DFT results

Crystal  Space group  Case  measured  Functional  Result
zirconium nitride chloride  Pmmn, No. 59  temperature: 300  -  Boltzmann equation in PET-MAD, on a structure that the potential relaxed and DFT didn't  MLIP-BTE ⟨κ_lat⟩ at 300 K 5.35 W m-1 K-1; largest principal value of the lattice thermal conductivity tensor at 300 K (machine learning interatomic potential, phonon BTE) 9.23 W m-1 K-1; isotropic average of κl at 300 K in the absence of isotopic disorder (MLFF-based Boltzmann transport calculation) 5.48 W m-1 K-1; average phonon broadening relative to mode frequency at 300 K from the BTE with a machine-learning force field 4.5 %; proportion of lattice thermal conductivity due to interband phonon tunnelling at 300 K (Boltzmann transport, machine-learned interatomic potential) 2 %; fractional four-phonon scattering rate Γ4/Γ_tot of heat-carrying phonons at 300 K from the Boltzmann transport equation (BTE) using an ML interatomic potential 17 %
BaInSnP2  P-3m1  temperature: 300  -  Boltzmann equation in PET-MAD, on a structure that the potential relaxed and DFT didn't  MLIP-BTE ⟨κ_lat⟩ at 300 K 5.53 W m-1 K-1; largest principal value of the lattice thermal conductivity tensor at 300 K (machine learning interatomic potential, phonon BTE) 6.92 W m-1 K-1; min. principal κL (300 K, BTE, MLIP) 2.76 W m-1 K-1; highest-to-lowest directional ratio of lattice thermal conductivity κl at 300 K obtained by solving the BTE with a machine learning potential (MLP) 2.50; isotropic average of κl at 300 K in the absence of isotopic disorder (MLFF-based Boltzmann transport calculation) 5.79 W m-1 K-1; average phonon broadening relative to mode frequency at 300 K from the BTE with a machine-learning force field 0.9 %
Bi3Ba4K  P6322, No. 182  temperature: 300  -  Boltzmann equation in PET-MAD, on a structure that the potential relaxed and DFT didn't  MLIP-BTE ⟨κ_lat⟩ at 300 K 0.58 W m-1 K-1; largest principal value of the lattice thermal conductivity tensor at 300 K (machine learning interatomic potential, phonon BTE) 0.72 W m-1 K-1; min. principal κL (300 K, BTE, MLIP) 0.52 W m-1 K-1; highest-to-lowest directional ratio of lattice thermal conductivity κl at 300 K obtained by solving the BTE with a machine learning potential (MLP) 1.38; isotropic average of κl at 300 K in the absence of isotopic disorder (MLFF-based Boltzmann transport calculation) 0.59 W m-1 K-1; average phonon broadening relative to mode frequency at 300 K from the BTE with a machine-learning force field 2.7 %
ScTlNa2O4  P2/c, No. 13  temperature: 300  -  Boltzmann equation in PET-MAD, on a structure that the potential relaxed and DFT didn't  MLIP-BTE ⟨κ_lat⟩ at 300 K 3.12 W m-1 K-1; largest principal value of the lattice thermal conductivity tensor at 300 K (machine learning interatomic potential, phonon BTE) 3.83 W m-1 K-1; min. principal κL (300 K, BTE, MLIP) 2.26 W m-1 K-1; highest-to-lowest directional ratio of lattice thermal conductivity κl at 300 K obtained by solving the BTE with a machine learning potential (MLP) 1.70; isotropic average of κl at 300 K in the absence of isotopic disorder (MLFF-based Boltzmann transport calculation) 3.12 W m-1 K-1; average phonon broadening relative to mode frequency at 300 K from the BTE with a machine-learning force field 3.2 %
zinc metatitanate  R3c, No. 161  temperature: 300, grain: 20  -  Boltzmann equation in PET-MAD, on a structure that the potential relaxed and DFT didn't  MLIP-BTE ⟨κ_lat⟩ at 300 K 5.07 W m-1 K-1; largest principal value of the lattice thermal conductivity tensor at 300 K (machine learning interatomic potential, phonon BTE) 5.48 W m-1 K-1; min. principal κL (300 K, BTE, MLIP) 4.86 W m-1 K-1; highest-to-lowest directional ratio of lattice thermal conductivity κl at 300 K obtained by solving the BTE with a machine learning potential (MLP) 1.13; isotropic average of κl at 300 K in the absence of isotopic disorder (MLFF-based Boltzmann transport calculation) 5.11 W m-1 K-1; average phonon broadening relative to mode frequency at 300 K from the BTE with a machine-learning force field 3.5 %
PbTeS3  P212121, No. 19  temperature: 300  -  Boltzmann equation in PET-MAD, on a structure that the potential relaxed and DFT didn't  MLIP-BTE ⟨κ_lat⟩ at 300 K 0.40 W m-1 K-1; largest principal value of the lattice thermal conductivity tensor at 300 K (machine learning interatomic potential, phonon BTE) 0.48 W m-1 K-1; min. principal κL (300 K, BTE, MLIP) 0.34 W m-1 K-1; highest-to-lowest directional ratio of lattice thermal conductivity κl at 300 K obtained by solving the BTE with a machine learning potential (MLP) 1.41; isotropic average of κl at 300 K in the absence of isotopic disorder (MLFF-based Boltzmann transport calculation) 0.40 W m-1 K-1; average phonon broadening relative to mode frequency at 300 K from the BTE with a machine-learning force field 7.5 %
VCu3Se2S2  P-42m, No. 111  temperature: 300  -  Boltzmann equation in PET-OMat, on a structure that the potential relaxed and DFT didn't  MLIP-BTE ⟨κ_lat⟩ at 300 K 4.32 W m-1 K-1; largest principal value of the lattice thermal conductivity tensor at 300 K (machine learning interatomic potential, phonon BTE) 4.80 W m-1 K-1; min. principal κL (300 K, BTE, MLIP) 3.38 W m-1 K-1; highest-to-lowest directional ratio of lattice thermal conductivity κl at 300 K obtained by solving the BTE with a machine learning potential (MLP) 1.42; isotropic average of κl at 300 K in the absence of isotopic disorder (MLFF-based Boltzmann transport calculation) 4.38 W m-1 K-1; average phonon broadening relative to mode frequency at 300 K from the BTE with a machine-learning force field 2.0 %
TiO2-II  Pbcn  temperature: 300  TiO2 (tetragonal): thermal conductivity 8.3 W/(m K)  Boltzmann equation in PET-MAD, on a structure that the potential relaxed and DFT didn't  MLIP-BTE ⟨κ_lat⟩ at 300 K 6.22 W m-1 K-1; largest principal value of the lattice thermal conductivity tensor at 300 K (machine learning interatomic potential, phonon BTE) 7.38 W m-1 K-1; min. principal κL (300 K, BTE, MLIP) 4.27 W m-1 K-1; highest-to-lowest directional ratio of lattice thermal conductivity κl at 300 K obtained by solving the BTE with a machine learning potential (MLP) 1.73; isotropic average of κl at 300 K in the absence of isotopic disorder (MLFF-based Boltzmann transport calculation) 6.24 W m-1 K-1; average phonon broadening relative to mode frequency at 300 K from the BTE with a machine-learning force field 3.5 %
P2-NaCoO2  P63/mmc  temperature: 300  NaCoO2 (R-3m): thermal conductivity 37 W/(m K) (in the basal plane, 300 K)  Boltzmann equation in PET-MAD, on a structure that the potential relaxed and DFT didn't  MLIP-BTE ⟨κ_lat⟩ at 300 K 38.15 W m-1 K-1; largest principal value of the lattice thermal conductivity tensor at 300 K (machine learning interatomic potential, phonon BTE) 51.79 W m-1 K-1; min. principal κL (300 K, BTE, MLIP) 10.87 W m-1 K-1; highest-to-lowest directional ratio of lattice thermal conductivity κl at 300 K obtained by solving the BTE with a machine learning potential (MLP) 4.77; isotropic average of κl at 300 K in the absence of isotopic disorder (MLFF-based Boltzmann transport calculation) 38.17 W m-1 K-1; average phonon broadening relative to mode frequency at 300 K from the BTE with a machine-learning force field 0.8 %
Li2B2Se5  Cmme, No. 67  temperature: 300  -  Boltzmann equation in PET-MAD, on a structure that the potential relaxed and DFT didn't  MLIP-BTE ⟨κ_lat⟩ at 300 K 0.95 W m-1 K-1; largest principal value of the lattice thermal conductivity tensor at 300 K (machine learning interatomic potential, phonon BTE) 1.06 W m-1 K-1; min. principal κL (300 K, BTE, MLIP) 0.77 W m-1 K-1; highest-to-lowest directional ratio of lattice thermal conductivity κl at 300 K obtained by solving the BTE with a machine learning potential (MLP) 1.38; isotropic average of κl at 300 K in the absence of isotopic disorder (MLFF-based Boltzmann transport calculation) 0.99 W m-1 K-1; average phonon broadening relative to mode frequency at 300 K from the BTE with a machine-learning force field 4.0 %
dysprosium oxytelluride  I4/mmm, No. 139  temperature: 300  -  Boltzmann equation in PET-OMat, on a structure that the potential relaxed and DFT didn't  MLIP-BTE ⟨κ_lat⟩ at 300 K 8.67 W m-1 K-1; largest principal value of the lattice thermal conductivity tensor at 300 K (machine learning interatomic potential, phonon BTE) 11.61 W m-1 K-1; min. principal κL (300 K, BTE, MLIP) 2.79 W m-1 K-1; highest-to-lowest directional ratio of lattice thermal conductivity κl at 300 K obtained by solving the BTE with a machine learning potential (MLP) 4.16; isotropic average of κl at 300 K in the absence of isotopic disorder (MLFF-based Boltzmann transport calculation) 8.80 W m-1 K-1; average phonon broadening relative to mode frequency at 300 K from the BTE with a machine-learning force field 1.4 %
PaAuLa2O6  P63/mmc, No. 194  temperature: 300  -  Boltzmann equation in PET-MAD, on a structure that the potential relaxed and DFT didn't  MLIP-BTE ⟨κ_lat⟩ at 300 K 6.45 W m-1 K-1; largest principal value of the lattice thermal conductivity tensor at 300 K (machine learning interatomic potential, phonon BTE) 8.55 W m-1 K-1; min. principal κL (300 K, BTE, MLIP) 5.41 W m-1 K-1; highest-to-lowest directional ratio of lattice thermal conductivity κl at 300 K obtained by solving the BTE with a machine learning potential (MLP) 1.58; isotropic average of κl at 300 K in the absence of isotopic disorder (MLFF-based Boltzmann transport calculation) 6.49 W m-1 K-1; average phonon broadening relative to mode frequency at 300 K from the BTE with a machine-learning force field 2.6 %
ScLuS3  Pmmn, No. 59  temperature: 300  -  Boltzmann equation in PET-MAD (on a structure that the potential relaxed and DFT didn't)  MLIP-BTE ⟨κ_lat⟩ at 300 K 6.90 W m-1 K-1; largest principal value of the lattice thermal conductivity tensor at 300 K (machine learning interatomic potential, phonon BTE) 8.90 W m-1 K-1; min. principal κL (300 K, BTE, MLIP) 3.40 W m-1 K-1; highest-to-lowest directional ratio of lattice thermal conductivity κl at 300 K obtained by solving the BTE with a machine learning potential (MLP) 2.61; isotropic average of κl at 300 K in the absence of isotopic disorder (MLFF-based Boltzmann transport calculation) 7.00 W m-1 K-1; average phonon broadening relative to mode frequency at 300 K from the BTE with a machine-learning force field 1.5 %
PtGeS  Pca21, No. 29  temperature: 300  -  Boltzmann equation in PET-MAD, on a structure that the potential relaxed and DFT didn't  MLIP-BTE ⟨κ_lat⟩ at 300 K 24.78 W m-1 K-1; largest principal value of the lattice thermal conductivity tensor at 300 K (machine learning interatomic potential, phonon BTE) 27.46 W m-1 K-1; min. principal κL (300 K, BTE, MLIP) 20.8 W m-1 K-1; highest-to-lowest directional ratio of lattice thermal conductivity κl at 300 K obtained by solving the BTE with a machine learning potential (MLP) 1.32; isotropic average of κl at 300 K in the absence of isotopic disorder (MLFF-based Boltzmann transport calculation) 25.72 W m-1 K-1; average phonon broadening relative to mode frequency at 300 K from the BTE with a machine-learning force field 0.3 %
Y3LuO6  Ia-3, No. 206  temperature: 300  -  Boltzmann equation in PET-MAD, on a structure that the potential relaxed and DFT didn't  MLIP-BTE ⟨κ_lat⟩ at 300 K 9.60 W m-1 K-1; largest principal value of the lattice thermal conductivity tensor at 300 K (machine learning interatomic potential, phonon BTE) 9.60 W m-1 K-1; min. principal κL (300 K, BTE, MLIP) 9.60 W m-1 K-1; highest-to-lowest directional ratio of lattice thermal conductivity κl at 300 K obtained by solving the BTE with a machine learning potential (MLP) 1.00; isotropic average of κl at 300 K in the absence of isotopic disorder (MLFF-based Boltzmann transport calculation) 9.60 W m-1 K-1; average phonon broadening relative to mode frequency at 300 K from the BTE with a machine-learning force field 1.5 %
orthorhombic ZnSnN2  Pna21  temperature: 300  -  Boltzmann equation in PET-MAD, on a structure that the potential relaxed and DFT didn't  MLIP-BTE ⟨κ_lat⟩ at 300 K 45.96 W m-1 K-1; largest principal value of the lattice thermal conductivity tensor at 300 K (machine learning interatomic potential, phonon BTE) 48.24 W m-1 K-1; min. principal κL (300 K, BTE, MLIP) 43.14 W m-1 K-1; highest-to-lowest directional ratio of lattice thermal conductivity κl at 300 K obtained by solving the BTE with a machine learning potential (MLP) 1.12; isotropic average of κl at 300 K in the absence of isotopic disorder (MLFF-based Boltzmann transport calculation) 52.92 W m-1 K-1; average phonon broadening relative to mode frequency at 300 K from the BTE with a machine-learning force field 0.5 %